{"formula": "orthorhombic F6Mn2Na", "sg": "Fdd2", "xc": "r²SCAN+U", "magnetization M [μB/atom]": 1.00}
{"formula": "hexagonal CuGaZr", "sg": "P63mc", "xc": "DFT (PBE)", "crystal density [g/cc]": 7.38, "energy relative to competing phases [meV/atom]": -41, "cohesive energy of the solid [eV atom⁻¹]": 4.59, "total DOS at the Fermi energy [per eV per atom]": 0.28}
{"formula": "orthorhombic Sn2Ta", "sg": "Fddd", "xc": "r2SCAN meta-GGA", "bulk elastic modulus [GPa]": 112}
{"formula": "TaWC2", "sg": "P63/mmc", "xc": "r2SCAN meta-GGA", "volume per atom [Å³ per atom]": 10.8}
{"formula": "monoclinic CuIn2O6Ti", "sg": "P21/c", "xc": "r²SCAN+U", "crystal density [g/cc]": 6.55, "energy relative to competing phases [meV/atom]": 76}
{"formula": "alpha-zirconium", "xc": "DFT (PBE)", "bulk elastic modulus [GPa]": 94, "experiment": "bulk modulus 91 GPa (polycrystal, crystal bar)"}
{"formula": "rhombohedral AlMn2O6Sb", "sg": "R3", "xc": "HSE06 hybrid DFT", "calculated smallest valence-to-conduction band separation at the same k-point [eV]": 3.29}
{"formula": "orthorhombic CoO6Pt3", "sg": "Cmmm", "xc": "r²SCAN+U", "bulk elastic modulus [GPa]": 221}
{"formula": "rhombohedral Cl7P2", "sg": "R3", "xc": "r²SCAN+D4", "crystal density [g/cc]": 2.01, "energy relative to competing phases [meV/atom]": 32}
{"formula": "Tl3BO3", "sg": "P63/m", "xc": "HSEsol", "calculated energy gap [eV]": 1.92}
{"formula": "calcite calcium carbonate", "xc": "HSE06 hybrid DFT", "calculated smallest valence-to-conduction band separation at the same k-point [eV]": 7.32}
{"formula": "Pa2USb2N3", "sg": "P4/nmm", "xc": "r2SCAN meta-GGA", "enthalpy of formation [eV atom⁻¹]": -1.50}
{"formula": "cubic FeGaLiNi", "sg": "F-43m", "xc": "the learned potential PET-OMATPES, at its own relaxed structure and not DFT's", "equilibrium volume predicted by a machine-learned interatomic potential [Å³ per atom]": 11.83, "E_f (MLIP energies, MLIP-relaxed geometries) [eV atom⁻¹]": -0.199, "MLIP energy above competing phases (MLIP-relaxed structures) [meV/atom]": 74}
{"formula": "monoclinic As2InKMg", "sg": "P2/m", "xc": "HSEsol", "enthalpy of formation [eV atom⁻¹]": -0.64}
{"formula": "tetragonal gallium antimonate", "sg": "I41md", "xc": "DD-r²SCANH with spin-orbit coupling", "calculated energy gap [eV]": 4.07}
{"formula": "tetragonal ferric phosphate", "sg": "I-4", "case": "start: r²SCAN", "xc": "spin-polarised G0W0@r²SCAN (with PBEsol+U's spin-orbit coupling added)", "fundamental gap from one-shot GW on top of r2SCAN with SOC included [eV]": 5.07, "energy separation between spin-up and spin-down conduction band minima from single-shot GW on r2SCAN with SOC [eV]": 0.00, "r2SCAN+G0W0+SOC separation between the conduction band edge and the lowest unoccupied d state [eV]": 0.00}
{"formula": "tetragonal Co4Fe8Lu", "sg": "I4/mmm", "xc": "DFT (PBE)", "maximum local moment m_max [μB]": 2.55, "spontaneous magnetization [T]": 1.83, "magnitude of the spin polarization at the Fermi level [%]": 61, "energy gain of the FM state over the most stable alternative spin configuration [meV per magnetic atom]": 104}
{"formula": "orthorhombic FeNi4Th", "sg": "Cmmm", "xc": "r2SCAN meta-GGA", "enthalpy of formation [eV atom⁻¹]": -0.32}
{"formula": "trigonal CrSe2Tl", "sg": "P-3m1", "xc": "r2SCAN meta-GGA", "remark": "the magnetic order is undecided", "magnetization M [μB/atom]": 0.00}
{"formula": "orthorhombic Br2IMo", "sg": "Cmcm", "xc": "r²SCAN+U", "maximum local moment m_max [μB]": 2.30, "spontaneous magnetization [T]": 0.00, "energy gain of the FM state over the most stable alternative spin configuration [meV per magnetic atom]": -98}
{"formula": "trigonal CuF6Fe", "sg": "P312", "xc": "r2SCAN meta-GGA", "maximum local moment m_max [μB]": 3.84, "spontaneous magnetization [T]": 0.40, "energy gain of the FM state over the most stable alternative spin configuration [meV per magnetic atom]": 71}
{"formula": "orthorhombic AlO6Y3", "sg": "Cmc21", "xc": "r2SCAN meta-GGA", "volume per atom [Å³ per atom]": 13.0}
{"formula": "monoclinic BrCoO3Sr2", "sg": "P21/m", "xc": "r²SCAN+U+rVV10", "volume per atom [Å³ per atom]": 16.5}
{"formula": "hexagonal LaMn2Ni3", "sg": "P6/mmm", "xc": "r2SCAN meta-GGA", "enthalpy of formation [eV atom⁻¹]": -0.24}
{"formula": "orthorhombic AgZr", "sg": "Cmcm", "xc": "r2SCAN meta-GGA", "volume per atom [Å³ per atom]": 19.9, "experiment": "AgZr (P4/nmm): volume 19.85 Å³/atom (diffraction)"}
{"formula": "rhombohedral K2O3Sn2", "sg": "R-3m", "xc": "r2SCAN meta-GGA", "optical dielectric constant calculated with r2SCAN": 4.62}
{"formula": "monoclinic cadmium metatantalate", "sg": "Cc", "xc": "r2SCAN meta-GGA", "volume per atom [Å³ per atom]": 12.8}
{"formula": "GdWNiB6", "sg": "Imm2", "xc": "r2SCAN meta-GGA", "enthalpy of formation [eV atom⁻¹]": -0.43}
{"formula": "tetragonal Co6Y", "sg": "P42/mnm", "xc": "r2SCAN meta-GGA", "crystal density [g/cc]": 7.88, "energy relative to competing phases [meV/atom]": 37, "cohesive energy of the solid [eV atom⁻¹]": 4.69, "total DOS at the Fermi energy [per eV per atom]": 0.48}
{"formula": "LiNiRhCl6", "sg": "R3", "xc": "r2SCAN meta-GGA", "volume per atom [Å³ per atom]": 21.3}
{"formula": "LiAlS2", "sg": "Pmc21", "case": "gap: HSE06, wavelength: 589, thickness: 500", "xc": "r²SCAN+rVV10 with independent particles and HSE06's gap, at 589 nm", "n at 589 nm (for ħω < direct Eg)": 2.09, "double refraction at 589 nm (if that is longer than the direct-gap wavelength)": 0.027}
{"formula": "monoclinic NiO5PV", "sg": "C2/c", "xc": "PBE+U", "maximum local moment m_max [μB]": 1.73, "spontaneous magnetization [T]": 0.52, "energy gain of the FM state over the most stable alternative spin configuration [meV per magnetic atom]": 1}